Q: What does PBEsol give for BaFe2S3 [Cmcm] (shear strain of +1.5% between the [100] and [001] directions)?
A: The mean distance to the closest neighbouring atom is 2.304 Å, the minimum first-shell coordination distance d_min of Ba is 3.165 Å and the maximum first-shell bond length around barium is 3.810 Å.

In experiments on BeTe (F-43m), the band gap is 2.7 eV (zincblende).
Q: What does PBE give for B3 BeTe?
A: The calculated bandgap energy is 1.98 eV.

Task: estimate the WC result for Na2ScBiSb [P4/nmm].
Answer: density of states within about 0.2 eV of the Fermi energy 0.815 states/eV per atom

Q: What does PET-OMat-S (machine-learned potential) give for TiFeO4 [C222] (+1.5% [110] uniaxial strain, lateral dimensions fixed)?
A: The energy relative to the unstrained structure is 1.938 meV per atom and the σ (uniaxial, tension positive) is 3.446 GPa.

Task: estimate the optB88-vdW result for Hf2TaSe6 [P-3m1] (shear strain of +2.25% between the [11-20] and [1-100] directions).
Answer: density of states within about 0.2 eV of the Fermi energy 0.283 states/eV per atom

Task: estimate the PBE result for Sc2Cd2CP2 [P-6m2].
Answer: lattice parameter a 3.872 Å, unit-cell parameter c 10.52 Å, mass density 4.728 g/cc and mean distance to the closest neighbouring atom 2.425 Å

Q: What does GW (G0W0 from PBE) give for cubic KCdF3?
A: The calculated bandgap energy is 6.05 eV.

Task: estimate the PBE result for BaGeCO [P3m1] (in the PbGeCO lattice).
Answer: density of states within about 0.2 eV of the Fermi energy 1.001 states/eV per atom and mean Fermi velocity ⟨vF⟩ 2.199 10⁵ m/s

Q: What does PBE give for V3Co [Pm-3n] (remark: doubtful)?
A: The density of states within about 0.2 eV of the Fermi energy is 0.760 states/eV per atom.

Task: estimate the PBEsol result for Sr2HfTiO6 [Pmm2] (+3% biaxial strain in the (010) plane, other dimensions held) (remark: doubtful).
Answer: harmonic mean of the directional hole effective masses 1.453 m_0

In the lab, MgTiO3 (R-3) at ambient pressure shows a volume of 10.26 Å³/atom (diffraction).
Task: estimate the PBEsol result for geikielite (MgTiO3) [R-3] (at 2.5 gigapascals).
Answer: atomic volume 10.1 Å3/atom

Q: What does PBE give for Be4TaCr [P63/mmc]?
A: The atomic volume is 10.2 Å3/atom.

Task: estimate the LDA result for ZrCl4 [P2/c].
Answer: me* 2.17 m_0

Q: What does HSE06 give for ScAl3N4 [P3m1]?
A: The calculated bandgap energy is 4.35 eV.

Task: estimate the LDA result for HgZnO2 [P3m1].
Answer: calculated bandgap energy 0.00 eV

Task: estimate the PBE result for RuNiSi [F-43m] (remark: without LO-TO splitting).
Answer: highest phonon wavenumber at q = 0 (without LO–TO splitting) 278 1/cm

Task: estimate the LDA result for SiCl3 [C2/m].
Answer: atomic volume 25.7 Å3/atom

Task: estimate the HSE06+D3(BJ)-ATM result for Y2ScTiO6 [I4/m].
Answer: magnetization M 0.10 μB per atom

Task: estimate the PW91 result for Sn3Ge [P-4m2] ((001) plane strained biaxially by -0.8%) (remark: without LO-TO splitting).
Answer: highest phonon wavenumber at q = 0 (without LO–TO splitting) 201 1/cm

Task: estimate the LDA result for AlB3P4 [P-43m].
Answer: lattice parameter a 4.752 Å, mass density 2.836 g/cc, mean distance to the closest neighbouring atom 2.036 Å, minimum first-shell coordination distance d_min of Al 2.214 Å and maximum first-shell bond length around aluminum 2.214 Å

Q: What does PBE give for PbSiGe2 [R3m] ((11-20) plane strained biaxially by -3%)?
A: The energy relative to the unstrained structure is 15.68 meV per atom and the mean biaxial stress (tension positive) is -3.096 GPa.

Task: estimate the PW91 result for CrN [I4/mmm].
Answer: magnetization M 0.00 μB per atom

When BiFeO3 (perovskite) is measured, the saturation moment per atom is 0.01 μB (in a saturating field, 5 K, weak ferromagnetism of canted antiferromagnet, epitaxial film, SQUID magnetometry).
Q: What does r²SCAN give for BiFeO3 [R3c] (ferromagnetic configuration)?
A: The magnetization M is 0.98 μB per atom.

Q: What does HSE06@PBE give for Cs2BaPbI6 [P4/mmm]?
A: The calculated bandgap energy is 2.56 eV.

Q: What does rev-vdW-DF2 give for PtMo3Se5Te3 [P3m1]?
A: The density of states within about 0.4 eV of the Fermi energy is 0.236 states/eV per atom.

Q: What does PET-OMat-S (machine-learned potential) give for Li2FeCoO4 [P2/m]?
A: The ΔE (vs. C2/m phase) is 1.36 meV per atom.

Q: What does r²SCAN give for HfVNi2 [P4/mmm] (remark: doubtful: it includes the strain energy of another functional's geometry)?
A: The formation energy from the elements is -0.16 eV per atom.

Task: estimate the PBE+D3(BJ) result for an ultrathin sheet of InGaS2.
Answer: minimum optical phonon frequency ω_min at the Γ point (imaginary modes negative) 53.33 1/cm

Task: estimate the r2SCAN+D3(BJ) result for 1T-SnSSe ((0001) plane strained biaxially by +2.4%) (remark: doubtful).
Answer: average high-frequency dielectric constant 9.594

As measured, unstrained SrRuO3 (Pnma) has a volume of 12.08 Å³/atom (diffraction).
Q: What does MACE-MPA-0 (machine-learned potential) give for SrRuO3 [I4/mcm] ((001) plane strained biaxially by -1.2%)?
A: The atomic volume is 12.4 Å3/atom.

Task: estimate the MACE-MPA-0 (machine-learned potential) result for Cd5S4Se [R3m].
Answer: atomic volume 27.1 Å3/atom

Q: What does GFN1-xTB (tight binding) give for Si5GeN8 [Cc] ((001) plane strained biaxially by +1%)?
A: The me* is 1.10 m_0.